Simulation summary

[r2SCAN meta-GGA] Cu₄O₃ (I4₁/amd): E_form = -0.65 eV/atom
[GGA-PBE] cubic Laves phase NbCr₂: E_form = -0.03 eV/atom [measured: formation enthalpy = -5 kcal/mol (298 K)]
[LAK] CsCl-type ScIr: E_form = -1.17 eV/atom [measured: formation enthalpy = -180 kJ/mol (give or take 0.031, by direct synthesis calorimetry)]
[vdW-DF-cx] C15 YFe₂ (Fd3̄m): E_form = -0.09 eV/atom